Calculated properties

| Compound | Space group | Method | Remark | Bulk elastic modulus [GPa] | observed |
|---|---|---|---|---|---|
| scheelite-type CaMoO4 | I41/a | PET-OMat-S (machine-learned potential) | - | 73 | bulk modulus = 81.5 GPa (scheelite, 298 K, isothermal, K' fixed at 4, high-pressure X-ray diffraction) |
| In₂CoNiSb₂ | R3m | DFT (PBEsol) | - | 102 | - |
| YIr₂O₆ | P3̄1m | MACE-MPA-0 (machine-learned potential) | not the ground state | 132 | - |
| GaAlIn₄P₃Sb₃ | Pmm2 | r2SCAN meta-GGA | - | 58 | - |
| rock-salt ZnO | - | vdW-DF-C09 | doubtful: the differences between the cells may be largely numerical noise or rounding | 164 | bulk modulus = 194 GPa (powder, 300 K, high-pressure X-ray diffraction) |
| ZnCd₃Hg₂S₄Se₂ | P1 | Stillinger-Weber (force field) | - | 63 | - |
| K₂CaBr₄ | C2/m | DFT (PBEsol) | - | 14 | - |
| Hf₂MoSi₂ | P4/mbm | DFT (PBEsol) | - | 184 | - |
| MnGaGe | P4/nmm | r2SCAN meta-GGA | - | 49 | - |
| BaMgGe | P4/nmm | DFT (PBEsol) | - | 36 | - |
| Ti₁₃Ni₂ | P1̄ | DFT (PBEsol) | - | 125 | - |
| Sr₂MgBi₂ | Cmc2₁ | DFT (PBEsol) | - | 29 | - |